First-principles data

Calculations on Cs₂BaSrTe₂F₂ (P4mm) with PBEsol yield a cell volume per atom of 31.5 Å^3/atom.
With PET-MAD-S 1.6+D3(BJ) (machine-learned potential), we obtain for MgZn₃S₃Se (P3m1) a cell volume per atom of 20.8 Å^3/atom.
Calculations on NiFe (I4₁/amd) with r2SCAN yield a cell volume per atom of 11.3 Å^3/atom. As measured, NiFe (P4/mmm) has a volume of 11.49 Å³/atom (diffraction).
With r2SCAN, we obtain for Bi₄MoWO₁₂ (C2) a cell volume per atom of 14.0 Å^3/atom.
Calculations on LaNiCu2 (R3m) with PBEsol yield a cell volume per atom of 17.4 Å^3/atom.
Calculations on TiIr₄Al₅ (P4/mmm) with PBEsol yield a cell volume per atom of 13.9 Å^3/atom.
Calculations on Nb₂Rh₂InSb (I4̄2d) with PET-OMAD-S (machine-learned potential) yield a cell volume per atom of 19.1 Å^3/atom.
With r²SCAN+rVV10, we obtain for CoGa2 (Cmcm) a cell volume per atom of 13.3 Å^3/atom.